Calculated properties

Crystal & Symmetry & Case & Theory & Remark & Result & observed \\
\hline
CaV$_2$O$_5$ & Pmmn, orthorhombic & - & DFT-r2SCAN & - & formation energy -2.92 eV/atom & - \\
Ti$_8$O$_{15}$ & P-1, triclinic & - & r²SCAN+U & - & largest atomic moment 0.53 μB; magnetisation 0.00 T; lead of parallel spins over the best other order -11 meV per magnetic atom & - \\
corundum-type In$_2$O$_3$ & R-3c, rhombohedral & - & r²SCAN+rVV10 & - & bulk modulus 181 GPa & bulk modulus 176 GPa (powder, room-temperature X-ray diffraction in a diamond anvil cell) \\
LuRu$_2$P$_2$ & I4/mmm, tetragonal & - & DFT-r2SCAN & - & volume 15.1 Å³/atom & - \\
K$_2$Na$_6$Mg$_7$ZnH$_{24}$ & R-3, rhombohedral & - & DFT-r2SCAN & - & shear modulus 30 GPa; Young's modulus 73 GPa & - \\
ScGe & Cmcm & - & DFT-r2SCAN & - & shear modulus 64 GPa; Young's modulus 158 GPa & - \\
Ta$_6$NiRh(111) & Pm-3, cubic & ISPIN = 1 & DFT-r2SCAN & - & surface energy 2.77 J/m2 & - \\
LaHfTaO$_6$ & Pmn2$_1$, orthorhombic & ISPIN = 1 & DFT-HSE06 & - & volume 13.4 Å³/atom & - \\
Ir$_2$AgAs$_2$Cl & I4/mmm, tetragonal & - & DFT-r2SCAN & - & bulk modulus 70 GPa & - \\
Mg$_9$Sb$_2$AsN$_3$ & P4/mmm, tetragonal & - & r²SCAN+rVV10 & - & bulk modulus 90 GPa & - \\
Pb$_3$O$_2$(OH)$_2$ & I-4, tetragonal & - & vdW-DF-cx & - & net magnetic moment 0.00 μB/atom & - \\
Rb$_4$SiO$_4$(101) & I-4, tetragonal & - & DFT-r2SCAN & - & surface energy 0.18 J/m2 & - \\
SrHfN2 & P4/nmm & - & DFT-HSE06 & - & computed least direct gap 2.60 eV & - \\
α-Mg$_2$SiO$_4$ & - & - & DFT-r2SCAN & - & shear modulus 84 GPa; Young's modulus 208 GPa & shear modulus 81 GPa (olivine, 298 K), Young's modulus 201.39 GPa (forsterite) \\
Ti$_2$Co$_2$AlSi & P2$_1$/m, monoclinic & - & DFT-r2SCAN & - & shear modulus 72 GPa; Young's modulus 184 GPa & - \\
(CS$_2$)(S$_{12}$) & R-3m, rhombohedral & - & the study of doping limits (r²SCAN+rVV10, against HSE06's band edges) & - & n-type doping limit below the conduction-band bottom 0.90 eV; p-type doping limit above the valence-band top -0.08 eV & - \\
3C-SiC & - & - & r²SCAN+rVV10 & - & shear modulus 203 GPa; Young's modulus 470 GPa & shear modulus 191 GPa (β), Young's modulus 460 GPa (β, single crystal, nanoindentation) \\
Mn3(PO4)2 & P21/c & - & r²SCAN+U & the magnetic order is undecided & net magnetic moment 0.38 μB/atom & - \\
HgMoO$_4$(010) & P2/c, monoclinic & on: cation & r²SCAN+U & - & adsorption energy of H2O on a metal or metalloid ion -0.72 eV; adsorption energy of NH3 on a metal or metalloid ion -1.13 eV; adsorption energy of H2O on a metal or metalloid ion less that of NH3 0.41 eV & - \\
BaSe$_3$S$_4$ & P-1, triclinic & - & r²SCAN+rVV10 & - & shear modulus 11 GPa; Young's modulus 29 GPa & - \\
Bi$_2$MgS$_4$(100) & Pnma, orthorhombic & - & DFT-r2SCAN & - & surface energy 0.26 J/m2 & - \\
Ti$_5$IrO$_{12}$ & F222, orthorhombic & - & r²SCAN+U & the magnetic order is undecided & net magnetic moment 0.06 μB/atom & - \\
CuZn$_{10}$Ga$_3$Al$_4$V$_6$N$_{24}$ & P1, triclinic & - & DFT-r2SCAN & - & shear modulus 79 GPa; Young's modulus 208 GPa & - \\
Cd$_{14}$SnTe$_{16}$ & I-42m, tetragonal & - & r²SCAN+rVV10 & - & bulk modulus 35 GPa & - \\
NaCuO$_2$ & Cmcm, orthorhombic & - & DFT-r2SCAN & - & net magnetic moment 0.00 μB/atom & - \\
GaTeI(0001) & P3m1, trigonal & - & r²SCAN+D4 & - & surface energy 0.12 J/m2 & - \\
NaTl2Cd(PO4)3 & C2/c & (110) surface & band alignment in G0W0 (on r²SCAN's bands) & - & ionisation energy by G0W0 8.91 eV; electron affinity by G0W0 at the most stable face 4.73 eV & - \\
SiPoO$_4$ & I4$_1$/amd, tetragonal & - & DFT-r2SCAN & - & density 6.72 g/cm³; energy above competing phases 31 meV/atom; cohesive energy 5.06 eV/atom & - \\
orthorhombic LaRhO$_3$(201) & - & - & r²SCAN+rVV10 & about 0.4 eV less on a face of like energy & semilocal ionisation energy 3.95 eV; semilocal electron affinity 3.09 eV & - \\
Na$_2$PbS$_2$ & P-3m1, trigonal & Cl$_{S}$ & derived from HSE06, and from a hydrogen-like model (on r²SCAN's band mass), and from the study of a defect (r²SCAN, against HSE06's band edges) & - & formation energy of the ionised donor at the conduction-band bottom 1.17 eV & - \\
Co$_2$ZnGa$_4$Ge(-111) & P-1, triclinic & - & DFT-r2SCAN & - & adsorption energy of whole H2 in r2SCAN -0.54 eV & - \\
Sc$_2$Al$_4$O$_9$ & P-3c1, trigonal & - & DFT-HSE06 & - & computed band gap 6.50 eV & - \\